Ti2Te2P (space group R-3m), free-standing 2D crystal, 3 layers by r2SCAN+D3(BJ) => average nearest-neighbour interatomic distance 2.592 Å, geometric thickness (center to center of the outermost atoms) 25.60 Å, mean layer spacing 9.662 Å
NbTaO5 (space group Pm) by DFT (PBE) => calculated maximum gap around the Fermi energy 1.785 eV, calculated ε(lowest unoccupied) − ε(highest occupied) 1.785 eV
RbMnSb (space group P4/nmm), under -1.5% of biaxial strain in the (001) plane (on the ordered crystal's own axes) by DFT (PBEsol) => largest on-site spin moment 3.737 μ_B; vs experiment: unstrained RbMnSb (P4/nmm): ordered moment 4.22 μB (for Mn, at 9.9 K, by neutron diffraction)
AgCa(010) (space group Cmcm), 22.8 Å film by DFT (PBE) (remark: doubtful) => specific surface energy 0.57 J/m²
Ag2Se(100) (space group Cmcm), 6.8 Å film by DFT-LDA => CBM depth below vacuum 4.41 eV
CoRh(11-20) (space group P-6m2), 5.3 Å film by DFT (PBEsol) => magnetic moment 1.48 μ_B/atom
C40 VSi2 (space group P6422), (0001) surface, 8.5 Å film by r2SCAN meta-GGA => density of states N(E) averaged over approximately E_F ± 0.2 eV 0.371 states/eV per atom, DOS spin polarization near E_F -12.29 %, largest on-site spin moment 1.412 μ_B
BiSbTe3, Pb substituting for Sb in a sheet, under +3% of biaxial strain in its plane, 25% Pb by DFT (PBE) (remark: doubtful: the moment doesn't fit the electron count, so bands are partly filled on this k-mesh) => calculated maximum gap around the Fermi energy 0.522 eV, calculated ε(lowest unoccupied) − ε(highest occupied) 0.000 eV
ZnMgO2(11-20) (space group R-3m), 9.0 Å film by DFT (PBEsol) => IP 4.86 eV
Sn2S3Se (space group Cm), free-standing 2D crystal, 2 layers by r2SCAN+D3(BJ) => electron effective mass 0.36 m₀
LiCuIn4 (space group I422) by DFT (PBE) => volume 21.1 Å^3/atom
fcc Au by DFT (PBE) => density of states N(E) averaged over approximately E_F ± 0.2 eV 0.292 states/eV per atom, Fermi velocity averaged over the Fermi surface 13.27 10⁵ m/s
antifluorite Li2Se(110) (space group Fm-3m), 17.0 Å film by PBE+D3(BJ) => specific surface energy 0.72 J/m²
WMoSe2Te2 (space group P3m1), Bi substituting for W, under +2.25% of biaxial strain in the (0001) plane, 1 in 4 by DFT (PBE) (remark: doubtful: it includes the strain energy of another functional's geometry) => substitution energy E_sub 3.60 eV
Ga3PAs2(100) (space group Pmn21), 7.9 Å film by WC => IP 5.11 eV
Mg2LiNaF6 (space group Amm2) by DFT (PBEsol) (remark: doubtful) => harmonic mean of the directional hole effective masses 2.218 m₀